Within GGA-PBE, Cr3FeO6 [No. 146] is found to have a volume of 9.9 Å³ per atom.
Within GGA-PBEsol, SrAl2ZrO6 [No. 123] is found to have a calculated band gap of 1.72 eV.
Within GGA-PBEsol, CuPt-ordered Ga2AsSb [R3m] (-2.25% biaxial strain in the (0001) plane) is found to have a volume of 24.8 Å³ per atom.
K6MnO4 [P63mc] (spins ferromagnetic) was studied in PBE+U, where its net magnetic moment equals 0.45 μB per atom.
Within r²SCAN, a sheet of GeSb2Te4 is found to have an electron affinity of 4.19 eV.
Measurements on Bi (R-3m) find a volume of 35.07 Å³/atom (78 K, diffraction). Within r²SCAN, simple cubic Bi is found to have a volume of 34.5 Å³ per atom.
Within r²SCAN, Zr2Rh [No. 140] is found to have a volume of 19.9 Å³ per atom.
Within LDA, Zn6SSe5 [Cm] is found to have a mean electron effective mass of 0.10 electron masses.